DFT results

Crystal & Space group & System & experimental value & Method & Remark & Result \\
\hline
Mg$_7$In & P-6m2, no. 187 & - & - & PBEsol & - & near-Fermi-level density of states (DOS, window half-width ≈ 0.2 eV) 0.412 states/eV per atom \\
Ca$_2$Cu$_4$Te$_3$Se & Cm, no. 8 & - & - & mBJ & - & electron band mass 0.29 m₀ \\
MgZrSiO$_5$ & Cc, no. 9 & - & - & HSE06 & - & calculated minimum direct energy gap 6.117 eV \\
CdZnSn$_2$As$_4$ & I-4, no. 82 & under 3 GPa & - & PBEsol & without LO-TO splitting & highest-frequency Γ mode without LO–TO splitting 246 cm-1 \\
α-quartz silica & - & under 4.5 GPa & SiO2 (P3121) at ambient pressure: volume 12.56 Å³/atom (diffraction) & PBEsol & - & volume per atom 11.6 Å³/atom \\
Ac$_4$AsPH$_4$Br$_2$ & C2/m, no. 12 & - & - & r²SCAN & - & static ε$_r$ 15.3 \\
YAgHfS$_4$ & Imma, no. 74 & - & - & PET-OMAD-S+D3(BJ) (machine-learned potential) & - & E$_f$ -1.57 eV/atom \\
V$_3$Rh & Pm-3n, no. 223 & - & - & LAK & doubtful: the average over energy may be far from the value at the Fermi level itself, and can even change the other way & near-Fermi-level density of states (DOS, window half-width ≈ 0.2 eV) 0.608 states/eV per atom \\